Simulation summary

Task: estimate the optPBE-vdW result for TiIrGeSi [Cmmm].
Answer: density of states within about 0.2 eV of the Fermi level 0.733 states/eV per atom

Task: estimate the PET-OMat-S (machine-learned potential) result for CaZnGa3 [I-4m2].
Answer: lowest optical phonon at the zone centre (negative if imaginary) 54.45 cm⁻¹

Q: What does r²SCAN give for VInO3 [R-3] (remark: without LO-TO splitting)?
A: The highest zone-center phonon frequency is 636 cm⁻¹.

Task: estimate the HSE result for Cr2In [I4/mmm].
Answer: elastic constant C13 118.6 GPa, elastic constant C33 246.4 GPa, elastic constant C44 116.6 GPa, Poisson's ratio (Hill average) 0.242, longitudinal speed of sound in a polycrystal 6.182 km/s and transverse speed of sound in a polycrystal 3.606 km/s

Q: What does vdW-DF3-opt2 give for Mo3S3Se2Te [P3m1]?
A: The volume is 19.7 Å³ per atom.

Q: What does r²SCAN give for PtAl [P2/m]?
A: The density of states within about 0.4 eV of the Fermi level is 0.320 states/eV per atom and the highest zone-centre vibration of the computed cell is 305.1 cm⁻¹.

Task: estimate the DFT-LDA result for Fe3Ge [Pm-3m] (+0.8% biaxial strain in the (001) plane).
Answer: density of states within about 0.2 eV of the Fermi level 0.939 states/eV per atom, mean Fermi velocity 2.125 10⁵ m/s, spin polarisation near the Fermi level -67.65 % and largest spin moment on one atom 2.168 μB
Experimentally, unstrained Fe3Ge (Pm-3m) has an ordered moment of 2.2 μB (for Fe, by magnetisation measurements).

Task: estimate the GGA-PBEsol result for WNi3In2 [P4/mmm].
Answer: bulk modulus 173 GPa